AgSnF6 (P-1), +3% biaxial strain in the (001) plane | r²SCAN (remark: doubtful: two programs disagree under PBEsol) | a 5.317 Å | b lattice parameter 5.321 Å [measured: AgSnF6 (P-1): a = 5.204, b = 5.253, c = 5.632 Å (powder, on the paper's own axes)]
Ag3VTe4 (No. 215) | GGA-PBEsol (remark: without LO-TO splitting) | top zone-centre optical mode 256 cm⁻¹